When TiNbCN (space group P3m1) is calculated with DFT (PBE), the density of states N(E) averaged over approximately EF ± 0.4 eV is 0.303 states/eV per atom. When ordered Al0.25In0.25Ga0.5Sb (space group P3m1) (1:1 superlattice) is calculated with DFT (PBE), the formation enthalpy is -0.12 eV/atom. We ran DFT (r2SCAN) on ordered LuAuSn0.5Ge0.5 (space group P3m1) (1:1 superlattice) and found that its calculated electronic band gap is 0.00 eV. When Ta2Ti2Si3Ge (space group Pmm2) (2 + 2 superlattice) is calculated with PET-MAD-S 1.6 (machine-learned potential), the volume is 15.3 Å^3/atom. When ordered In0.25Ga0.25Al0.5P (space group Pm) (1:1 superlattice) is calculated with GW (G0W0 from PBE), the calculated electronic band gap is 2.05 eV. We ran SevenNet-0 (machine-learned potential) on BiOCl (space group P4/nmm) (remark: doubtful: it relaxed to a cell whose proportions differ from the given one's by over 8%) and found that its volume is 21.1 Å^3/atom. As measured, BiOCl (P4/nmm) has a volume of 18.52 Å³/atom (diffraction). When CuNi (space group P4/nmm) (2:2 superlattice) is calculated with DFT (PBE), the volume is 11.4 Å^3/atom. We ran DFT (r2SCAN) on ordered Ga0.75Al0.25Sb0.5As0.5 (space group Amm2) (1:1 superlattice) and found that its average distance between As and its 4 nearest neighbours is 2.501 Å.